crystal  symmetry  case  functional  remark  result  measured
rhombohedral PtNi3As8  #148  -  SevenNet-l3i5 (machine-learned potential)  -  atomic volume 17 Å³ per atom  -
As4Se3  Pnma  -  rVV10  -  lowest ω_opt(Γ) (< 0 if imaginary) 16.52 1/cm  -
monoclinic V2MgO6  #12  under biaxial strain of +1.6% in the (001) plane  DFT-r2SCAN  doubtful: this method may have relaxed the cell to another structure than the given one; without LO-TO splitting  ω_max(Γ) 1013 1/cm  unstrained V2MgO6 (monoclinic brannerite-type, C2/m): highest zone-centre phonon = 922 cm⁻¹ (powder, 300 K, Raman)
orthorhombic ZnCaBaSb2  #36  -  SevenNet-0 (machine-learned potential)  -  formation energy per atom -0.9 eV/atom  -
rhombohedral PbCs2Se2O8  #166  with the lattice vectors of Rb2PbSe2O8  EV93  -  theoretical smallest direct gap 4.646 eV  -
orthorhombic TiSi4C5  #44  -  DFT (LDA)  doubtful  hole eff. mass (directional harmonic avg.) 0.930 m0  -
Mg5ZnO6  P4/mmm  at 3 GPa  DFT-r2SCAN  -  lattice thermal conductivity (κxx + κyy + κzz)/3 at room temperature 26.51 W/m-K; basal-plane (⊥ c) lattice thermal conductivity at room temperature 30.64 W/m-K; κph ∥ c at room temperature 18.25 W/m-K; κl,avg (300 K, no isotope scattering) 28.11 W/m-K  -
monoclinic FeCaOS  #4  under biaxial strain of +2.4% in the (100) plane  r²SCAN+rVV10  -  maximum site-projected spin moment 3.236 μB  -